Computed values

Calculations on CsK2Ni3F9 in R-3m with PBE+U yield a cell volume per atom of 15.5 Å³/atom. With DFT-PBE, we obtain for a free-standing 2D crystal of Nb5S8 (+0.8% biaxial strain in its plane) (remark: doubtful) a N(E) within ~0.2 eV of EF of 0.378 states/eV per atom. Calculations on H4MnO2BrCl in Cm (+1.5% uniaxial strain along [010]) with DFT-r2SCAN (remark: doubtful) yield an electron effective mass m* of 2.38 mₑ. With DFT-PBEsol, we obtain for CrWN2 in P-6m2 (-1.5% biaxial strain in the (0001) plane, other dimensions held) a magnetic moment of 0.01 Bohr magnetons per atom. Calculations on ordered Sn0.5Si0.5O2 in P6_3 with DFT-PBE yield an electron effective mass m* of 0.57 mₑ. With SevenNet-0+D3(BJ) (machine-learned potential), we obtain for CdI2-type SnSe2 (+3% uniaxial strain along [1-100], other dimensions held) (remark: without LO-TO splitting) a maximum zone-center phonon frequency (no LO-TO splitting) of 188 1/cm. With HSE06@PBE, we obtain for AgInI2 in I4/mcm a calculated band gap of 1.27 eV. Calculations on TiCrN2 in P-3m1 (-0.5% biaxial strain in the (0001) plane) with PET-OMat-S (machine-learned potential) yield a cell volume per atom of 9.2 Å³/atom. With rev-vdW-DF2, we obtain for WSe3 in P4/nmm a cell volume per atom of 34.1 Å³/atom. With DFT-PBE, we obtain for CoIr in P4/nmm (P4/nmm order with 50% unlike pairs) a N(E) within ~0.4 eV of EF of 1.388 states/eV per atom, a spin polarization P close to the Fermi level of -9.75 % and a maximum local spin moment of 1.562 Bohr magnetons. With DFT-PBE, we obtain for Li2O in Fm-3m (at 3 GPa) an electron effective mass m* of 0.52 mₑ. Calculations on BaZrAu4Al4 in P4mm (at 8 GPa) with DFT-PBE yield a N(E) within ~0.2 eV of EF of 0.499 states/eV per atom. With PET-MAD-S 1.6 (machine-learned potential), we obtain for GeSb2Se4 in I-4m2 (at 1 GPa) a cell volume per atom of 25.8 Å³/atom. Calculations on ferroelectric LiTaO3 in R3c with PBE0@PBE yield a calculated Eg (direct) of 6.280 eV. In the lab, it shows a smallest direct gap of 4.9 eV (298 K). Calculations on Sc2Fe2In in P4/mbm with DFT-PBE yield a formation energy from the elements of -0.18 eV atom⁻¹. Calculations on Co2PdNiGe4 in Pm with DFT-PBEsol yield a N(E) within ~0.2 eV of EF of 0.335 states/eV per atom. With DFT-PBE, we obtain for SrAu2 in P6/mmm (-1% biaxial strain in the (0001) plane) (remark: without LO-TO splitting) a maximum zone-center phonon frequency (no LO-TO splitting) of 123 1/cm. Calculations on Li3Sb in P4/mmm with DFT-PBEsol (remark: without LO-TO splitting) yield a maximum zone-center phonon frequency (no LO-TO splitting) of 369 1/cm. With DFT-PBE, we obtain for WNbO4 in Cmmm a N(E) within ~0.2 eV of EF of 0.496 states/eV per atom. With DFT-r2SCAN, we obtain for Sb in Pm-3m a cell volume per atom of 29.6 Å³/atom. Measurements on it find a volume of 31.55 Å³/atom (diffraction). Calculations on NaLaZr2O6 in I-42m (at 4 GPa) with optB88-vdW yield a calculated band gap of 3.82 eV. With DFT-PBEsol, we obtain for AgCu2Sn in F-43m (at 16 GPa) a cell volume per atom of 14.0 Å³/atom. Calculations on hcp Mg with rSCAN (remark: without LO-TO splitting) yield a maximum zone-center phonon frequency (no LO-TO splitting) of 254 1/cm. When it is measured, the highest zone-centre phonon is 7.23 THz (hcp, 290 K, Γ3+ mode, from force-constant fit to measured phonon data). Calculations on ordered YNi4Ga0.5Al0.5 in Cmmm with DFT-PBEsol yield a maximum distance from Al to its first-shell neighbors of 2.433 Å. With PBE0@PBE, we obtain for Cd3MgZn2O6 in P31m (+1% uniaxial strain along [11-20], other dimensions held) a calculated band gap of 2.46 eV. Calculations on a free-standing 2D crystal of CrPO4 with DFT-PBE (remark: doubtful) yield a maximum local spin moment of 2.735 Bohr magnetons. Calculations on Gd2TiN3 in Immm (+2% biaxial strain in the (100) plane) with SevenNet-0 (machine-learned potential) yield a cell volume per atom of 13.6 Å³/atom. Calculations on InAlSe3 in P6_3/mmc (on the lattice of InAlS3) with HSE03 yield a calculated band gap of 1.38 eV. With SCAN, we obtain for Al3BSb2As2 in Pmm2 a formation energy from the elements of -0.09 eV atom⁻¹. Calculations on Cs2LiLuCl6 in R-3m (+1.2% uniaxial strain along [11-20]) with DFT-PBE yield a hole effective mass (harmonic mean over directions) of 1.605 mₑ. Calculations on Cs2AuInI6 in P4/mmm with DFT-PBE yield a cell volume per atom of 43.2 Å³/atom. With DFT-PBE, we obtain for K6S2HCl in C2 a cell volume per atom of 39.7 Å³/atom.